DFT results

Zn3Mg3Se5Te (space group P3m1) was studied in evGW@r2SCAN, where its calculated minimum vertical band gap equals 2.487 eV.
Within GW (G0W0 from r2SCAN), SnBr2 (space group C2/m) is found to have a calculated minimum vertical band gap of 3.161 eV. In experiments on SnBr2 (Pnma), the band gap is 3.4 eV.
Within DD-RSH-CAM, AuC2N3 (space group #63) (+2.4% biaxial strain in (001), no Poisson relaxation) (remark: doubtful: the step to a band edge, which was taken from another method's bands, may not hold here) is found to have a calculated minimum vertical band gap of 4.997 eV.
Within vdW-DF-cx, SrTiO3 (strontium titanium trioxide) (space group #148) (+3% biaxial strain in (10-10), no Poisson relaxation) is found to have a calculated minimum vertical band gap of 3.600 eV. As measured, unstrained SrTiO3 (cubic perovskite, Pm-3m) has a smallest direct gap of 3.75 eV.
Ba2HfS2Se2 (space group I4/mmm) (+2.4% biaxial strain in the (001) plane, other dimensions held) was studied in DD-r2SCANH, where its calculated minimum vertical band gap equals 1.964 eV.
BaCa2SeO6 (space group #148) (+2% equibiaxial strain in (0001)) was studied in HLE16, where its calculated minimum vertical band gap equals 2.913 eV.
monoclinic hafnium(IV) oxide (space group #14) (-2% equibiaxial strain in (010)) was studied in HLE17, where its calculated minimum vertical band gap equals 4.548 eV. As measured, unstrained HfO2 (monoclinic, P21/c) has a smallest direct gap of 5.61 eV (powder, 300 K, diffuse reflectance).
In2Al2PSb3 (space group #25) (fixed In2Al2AsSb3 cell) was studied in DFT-LDA, where its calculated minimum vertical band gap equals 0.358 eV.
Within DFT (r2SCAN), Li2CdI4 (space group P-42m) is found to have a calculated minimum vertical band gap of 3.094 eV.
Rb3PSe4 (space group #217) (fixed Rb3SbSe4 cell) was studied in hybrid DFT (HSE06), where its calculated minimum vertical band gap equals 3.083 eV.
Within GAM, cubic boron monoarsenide (+3.38% shear deformation between [110] and [001]) is found to have a calculated minimum vertical band gap of 2.858 eV. When unstrained BAs (F-43m) is measured, the smallest direct gap is 4.12 eV (298 K, ellipsometry).
CoAsO4 (space group C2/m) (at 4 GPa) was studied in GW (G0W0 from r2SCAN), where its calculated minimum vertical band gap equals 3.203 eV.
Within evGW@r2SCAN, SbN9 (space group R-3) is found to have a calculated minimum vertical band gap of 5.339 eV.
Within DFT-LDA, HfSi3C4 (space group P-4m2) (on the lattice of TiSi3C4) is found to have a calculated minimum vertical band gap of 0.801 eV.
Ba4AsSe2I (space group #10) was studied in DSH, where its calculated minimum vertical band gap equals 1.392 eV.
Within hybrid DFT (HSE06), NaCdCl3 (space group #221) is found to have a calculated minimum vertical band gap of 4.249 eV.